DFT results

GeSi₇ [P4̄m2, #115]
functional: HSE06 hybrid DFT
calculated minimum direct energy gap: 1.262 eV

PbZn₄Se₅ [Imm2, #44]
functional: r2SCAN meta-GGA
atomic volume: 25 Å³ per atom

AlN [R3m, #160], 7.5 GPa
functional: PET-MAD-S 1.6 (machine-learned potential)
atomic volume: 10 Å³ per atom
lab value: AlN (P63mc) at ambient pressure: volume = 10.43 Å³/atom (diffraction)

Fe2Si [P-3m1], +0.5% biaxial strain in the (0001) plane
functional: HISS
remark: doubtful
atomic volume: 12 Å³ per atom